1. AlCuAgNb in P4mm: SevenNet-0 (machine-learned potential) (remark: doubtful: it relaxed to a cell whose proportions differ from the given one's by over 8%) volume 15 Å3/atom
2. zinc-blende ZnSe in F-43m: DFT (PBEsol) volume 22 Å3/atom; vs experiment: volume = 22.76 Å³/atom (diffraction)